{"compound": "PdSn4", "space_group": "Ccce", "method": "DFT (PBEsol)", "formation energy [eV per atom]": -0.3, "observed": "formation enthalpy -135 kJ/mol"}
{"compound": "GeSiO₄", "space_group": "P321, No. 150", "method": "SevenNet-0 (machine-learned potential)", "formation energy [eV per atom]": -2.2}
{"compound": "RuTaNbO6", "space_group": "C2/m", "method": "DFT (LDA)", "remark": "doubtful: it includes the strain energy of another functional's geometry", "formation energy [eV per atom]": -2.5}
{"compound": "Ti₃CoSi₄", "space_group": "Pm, No. 6", "method": "DFT (PBE)", "remark": "doubtful: it includes the strain energy of another functional's geometry", "formation energy [eV per atom]": -0.6}